Simulation summary

Nd₂InAl [P4/mmm] was studied in GGA-PBEsol, where its ρ_calc equals 6.874 g/cc, its nearest-neighbor distance averaged over all atoms equals 3.200 angstrom, its unit cell dimension a equals 3.728 angstrom and its mean nearest-neighbour (NN) distance of aluminum for a coordination number of 8 equals 3.168 angstrom.

ScNbO4 [P21212] was studied in HSE, where its ρ_calc equals 4.817 g/cc, its nearest-neighbor distance averaged over all atoms equals 1.985 angstrom, its unit cell dimension a equals 4.723 angstrom, its unit-cell edge length b equals 5.151 angstrom, its c equals 5.720 angstrom and its mean nearest-neighbour (NN) distance of scandium for a coordination number of 4 equals 2.053 angstrom.

Within r²SCAN, SnGeSe₄ [I-4] (SL with (m, n) = (3, 3)) is found to have a ρ_calc of 4.634 g/cc, a nearest-neighbor distance averaged over all atoms of 2.439 angstrom, a unit cell dimension a of 6.013 angstrom, a c of 30.16 angstrom, a mean nearest-neighbour (NN) distance of germanium for a coordination number of 4 of 2.373 angstrom and a mean nearest-neighbour (NN) distance of tin for a coordination number of 4 of 2.548 angstrom.

MgZnPd₆Cu₄ [P-3m1] (SL with (m, n) = (2, 2)) was studied in r²SCAN, where its ρ_calc equals 9.950 g/cc, its nearest-neighbor distance averaged over all atoms equals 2.581 angstrom, its unit cell dimension a equals 4.260 angstrom, its c equals 20.87 angstrom, its mean nearest-neighbour (NN) distance of magnesium for a coordination number of 8 equals 2.625 angstrom and its mean nearest-neighbour (NN) distance of zinc for a coordination number of 8 equals 2.597 angstrom.

Within GGA-PBEsol, CrHfC₂ [I4₁/amd] is found to have a ρ_calc of 10.16 g/cc, a nearest-neighbor distance averaged over all atoms of 2.102 angstrom, a unit cell dimension a of 4.389 angstrom, a c of 8.636 angstrom and a mean nearest-neighbour (NN) distance of carbon for a coordination number of 6 of 2.184 angstrom.

Within r²SCAN, Y₂NiRh [Pmma] (SL with (m, n) = (1, 1)) is found to have a ρ_calc of 6.514 g/cc, a nearest-neighbor distance averaged over all atoms of 2.782 angstrom, a unit cell dimension a of 5.509 angstrom, a unit-cell edge length b of 4.270 angstrom, a c of 7.357 angstrom and a mean nearest-neighbour (NN) distance of nickel for a coordination number of 8 of 2.805 angstrom.

Pt₂TeSeS₂ [P3m1] (SL with (m, n) = (2, 2)) was studied in r2SCAN+D3(BJ), where its ρ_calc equals 9.062 g/cc, its nearest-neighbor distance averaged over all atoms equals 2.489 angstrom, its unit cell dimension a equals 3.731 angstrom, its c equals 20.09 angstrom, its mean nearest-neighbour (NN) distance of selenium for a coordination number of 3 equals 2.504 angstrom and its mean nearest-neighbour (NN) distance of tellurium for a coordination number of 3 equals 2.606 angstrom.

Within r2SCAN+D3(BJ), 3R-TaS₂ is found to have a ρ_calc of 6.984 g/cc, a nearest-neighbor distance averaged over all atoms of 2.466 angstrom, a unit cell dimension a of 3.321 angstrom, a c of 18.30 angstrom and a mean nearest-neighbour (NN) distance of sulfur for a coordination number of 3 of 2.467 angstrom. As measured, it has a = 3.32, c = 17.94 Å (3-layer polytype, powder X-ray diffraction). As measured, TaS2 (trigonal) has a density of 7.16 g/cm³ (powder, x-ray diffraction).

Pd2S [P63/mmc] was studied in r²SCAN, where its ρ_calc equals 8.516 g/cc, its nearest-neighbor distance averaged over all atoms equals 2.456 angstrom, its unit cell dimension a equals 3.503 angstrom, its c equals 8.986 angstrom and its mean nearest-neighbour (NN) distance of sulfur for a coordination number of 6 equals 2.456 angstrom.

Within r²SCAN, Nb3TaTiMo2 [R3m] (1 + 1 superlattice) is found to have a ρ_calc of 9.729 g/cc, a nearest-neighbor distance averaged over all atoms of 2.695 angstrom, a unit cell dimension a of 4.612 angstrom, a c of 19.44 angstrom, a mean nearest-neighbour (NN) distance of tantalum for a coordination number of 14 of 3.001 angstrom and a mean nearest-neighbour (NN) distance of titanium for a coordination number of 14 of 2.993 angstrom.

MoWN₄ [P-6m2] (SL with (m, n) = (2, 2)) was studied in HSE, where its ρ_calc equals 9.957 g/cc, its nearest-neighbor distance averaged over all atoms equals 1.623 angstrom, its unit cell dimension a equals 2.893 angstrom, its c equals 15.45 angstrom, its mean nearest-neighbour (NN) distance of molybdenum for a coordination number of 6 equals 2.073 angstrom and its mean nearest-neighbour (NN) distance of tungsten for a coordination number of 6 equals 2.079 angstrom.

Ag [Im-3m] was studied in r²SCAN, where its ρ_calc equals 10.24 g/cc, its unit cell dimension a equals 3.271 angstrom and its mean nearest-neighbour (NN) distance of silver for a coordination number of 8 equals 2.832 angstrom. Experiment gives Ag (phase not stated) a density of 10.5 g/cm³ (293 K, cubic).